First-principles data

DFT (PBEsol) predicts that ordered KCl0.6Br0.4 (R-3m, rhombohedral) (strained +3.6% in shear between [0001] and [11-20]) has a directionally averaged hole effective mass (harmonic mean) of 2.071 m_0, an elastic strain energy of 1.784 meV per atom and a stress in shear of 0.493 GPa.
DFT (PBEsol) predicts that Pb7SnS4Se4 (Cmmm, orthorhombic) (-1.5% (100) biaxial strain) has a lattice constant a of 8.551 Å, a unit-cell parameter b of 16.64 Å, a unit-cell edge length c of 5.920 Å, a volumetric mass density of 7.939 g cm⁻³, a ⟨dNN⟩ of 2.949 Å and a shortest Pb–neighbor distance in the first coordination shell of 2.960 Å.
DFT (PBE) gives Na2TaNbO6 (R-3, rhombohedral) (remark: doubtful) a directionally averaged hole effective mass (harmonic mean) of 3.522 m_0.
DFT (r2SCAN) predicts that MoCu5 (R-3c, rhombohedral) has an electronic density of states near the Fermi level (within about 0.4 eV) of 0.735 states/eV per atom.
DFT-LDA gives CdZnSSe (P3m1, trigonal) (-1.5% (11-20) biaxial strain) a theoretical band gap of 0.76 eV. In experiments on Cd0.5Zn0.5S0.5Se0.5 (wurtzite, P63mc), the band gap is 2.43 eV (film, 300 K, optical transmission).
DFT (PBEsol) gives LaYNb2O8 (C2, monoclinic) (strained +4.5% in shear between [100] and [010]) a ⟨dNN⟩ of 1.960 Å, a shortest O–neighbor distance in the first coordination shell of 1.846 Å and a first-shell O bond distance (max.) of 1.932 Å.
DFT (r2SCAN) predicts that TiNbRu4Al2 (R-3m, rhombohedral) (-0.5% (0001) biaxial strain) has a strain perpendicular to the (0001) plane of 0.435 %.
PBE+D3 predicts that Ga6NSb5 (Cm, monoclinic) has an electronic density of states near the Fermi level (within about 0.4 eV) of 0.200 states/eV per atom.